Simulation summary

Calculations on a (010)-oriented surface of intermetallic Fe₃Al₂ (space group Fdd2) (d_slab = 6.1 Å) with HISS (remark: doubtful: the cells may differ in a second way, such as a distortion that only some of them made, so their differences needn't come from the stated change) yield a net moment of 1.66 μB per atom.

Calculations on a (001)-oriented surface of ScMnGe (scandium manganese germanide) (space group P4/nmm) (d_slab = 13.4 Å) with r²SCAN yield a net moment of 0.77 μB per atom.

Calculations on intermetallic RhNi₃Cu₃ (space group Cm) with r²SCAN yield a net moment of 0.38 μB per atom.

With r²SCAN, we obtain for BaRhTeO6 (space group P312) a net moment of 0.11 μB per atom.

Calculations on a nanosheet of ZrVTe₄ (zirconium vanadium telluride) (space group P2/m) (number of layers: 1) with r²SCAN+rVV10 yield a net moment of 0.26 μB per atom.

Calculations on a (100) slab of MnGe₄Se₅ (roughly 9 angstroms thick) with r²SCAN yield a net moment of 0.50 μB per atom.

With r²SCAN, we obtain for intermetallic PtCo₃Rh₂Al₆ (space group Amm2) (remark: doubtful) a net moment of 0.19 μB per atom.

Calculations on LaScRu₂O₆ (lanthanum scandium ruthenium oxide) (space group R3) with r²SCAN yield a net moment of 0.20 μB per atom.

Calculations on intermetallic TiNi₈ (space group I4/mmm) with PBEsol+SOC yield a net moment of 0.21 μB per atom.

Calculations on BaEuH2Cl2 (space group Imma) with PBEsol+SOC yield a net moment of 1.16 μB per atom.

Experiment gives FePt (P4/mmm) a net moment of 1.7 μB/atom. With LDA, we obtain for fct iron platinum a net moment of 1.59 μB per atom.

Calculations on Fe₃B₂ (iron boride) (space group Immm) with MS0 yield a net moment of 1.20 μB per atom.

Calculations on Np2SO (space group P4/mmm) with LDA yield a net moment of 1.69 μB per atom.

Calculations on intermetallic Pd₁₃Ni₂ (space group P1̄) with HISS yield a net moment of 0.50 μB per atom.

Calculations on intermetallic Ni₃Cu₄ (space group C2/m) with PBEsol+SOC yield a net moment of 0.06 μB per atom.

With HISS, we obtain for a (101̄0)-oriented surface of rubidium nickel tribromide (space group P6₃/mmc) (d_slab = 18.8 Å) (remark: not the ground state) a net moment of 0.40 μB per atom.

Calculations on a (100)-oriented surface of intermetallic Pd₂Ni (space group C2/m) (d_slab = 9.8 Å) with PBEsol yield a net moment of 0.50 μB per atom.

Calculations on Fe5Pt4Ni (space group Pmmm) with PBEsol yield a net moment of 1.61 μB per atom.

Calculations on intermetallic Fe₃CoNi (space group P4mm) with PBEsol yield a net moment of 1.75 μB per atom.

With r²SCAN, we obtain for intermetallic ScHfRuCo (space group P4mm) (remark: doubtful) a net moment of 0.10 μB per atom.

Calculations on a (100)-oriented surface of CoAlGe (cobalt aluminum germanide) (space group P4/nmm) (d_slab = 11.7 Å) with rVV10+SOC yield a net moment of 0.04 μB per atom.

With rVV10, we obtain for a nanosheet of Hf₂VS₆ (hafnium vanadium sulfide) (space group R3̄) (2 monolayers) a net moment of 0.11 μB per atom.

With PBEsol, we obtain for the (001) surface of Mn2Pd3 (space group I4/mmm) (15.5 Å film) (remark: not the ground state) a net moment of 1.79 μB per atom.

With r²SCAN, we obtain for a (010)-oriented surface of SrAgCrTe₃ (strontium silver chromium telluride) (space group P2₁/m) (d_slab = 8.4 Å) a net moment of 0.50 μB per atom.